Computed values

* MgCdGe2O4 in P4mm: rev-vdW-DF2 volume 13.8 Å^3/atom
* La2Ru6SiGe3 in P-6m2, (0001) plane strained biaxially by -3.6%: PET-MAD-S 1.6 (machine-learned potential) volume 16.7 Å^3/atom
* BaSrIrO4 in I4mm, -3% uniaxial deformation along [100]: MACE-MPA-0 (machine-learned potential) volume 14.9 Å^3/atom
* Hf2ZrSnO8 in I-42m: DFT (PBE) volume 11.6 Å^3/atom
* AuCu3-type ScIn3 in Pm-3m: PET-MAD-S 1.6 (machine-learned potential) volume 22.6 Å^3/atom; vs expt.: volume = 22.18 Å³/atom (diffraction)
* AuI2Cl in Cmcm, at 1.5 GPa: r2SCAN meta-GGA volume 30.8 Å^3/atom
* MnNi3 in P4/mmm: PET-OMat-S (machine-learned potential) volume 11.5 Å^3/atom; vs expt.: MnNi3 (Pm-3m): volume = 11.60 Å³/atom (diffraction)
* InAl3O6 in C2/m: vdW-DF2 volume 11.7 Å^3/atom
* Li2PdI6 in I4/mmm, at 1 gigapascals: DFT-LDA volume 30.9 Å^3/atom
* KCuH3 in I4/mcm, +3% biaxial strain in the (001) plane: PBE+D3(BJ) volume 11.7 Å^3/atom
* HfSnCl6 in P312, at 3 gigapascals: PBE+D3(BJ) volume 25.4 Å^3/atom
* MnMoCS in P-6m2: MACE-MPA-0 (machine-learned potential) volume 12.1 Å^3/atom
* TmMnSi3 in Cmmm: DFT (PBE) volume 16.7 Å^3/atom
* HfPdGe2Si2 in C2, at 5 gigapascals: DFT (PBEsol) volume 15.4 Å^3/atom
* CuNi2O3 in Cmmm: MACE-MPA-0 (machine-learned potential) volume 9.5 Å^3/atom
* MgC2 in C2/c: DFT (PBEsol) volume 11.9 Å^3/atom
* GaAlBN3 in P3m1, at 4 gigapascals: DFT (PBE) volume 9.3 Å^3/atom
* Cu2AlSb in Pmn21: DFT (PBE) volume 17.0 Å^3/atom
* Pt4GeSi3 in Cmc21, +0.5% biaxial strain in the (001) plane: DFT (PBE) volume 15.9 Å^3/atom
* In2GaAs3 in P63mc, (0001) plane strained biaxially by -1%: PET-MAD-S 1.6 (machine-learned potential) volume 26.2 Å^3/atom
* Sr3Fe4Al4 in I-43m: DFT (PBE) volume 21.3 Å^3/atom
* Al3BSb2As2 in Pmm2: SevenNet-l3i5 (machine-learned potential) volume 24.2 Å^3/atom
* CuIn in P4/mmm, P4/mmm starting geometry: r2SCAN meta-GGA volume 17.0 Å^3/atom
* In3Al3PAs5 in P3m1: DFT-LDA volume 24.5 Å^3/atom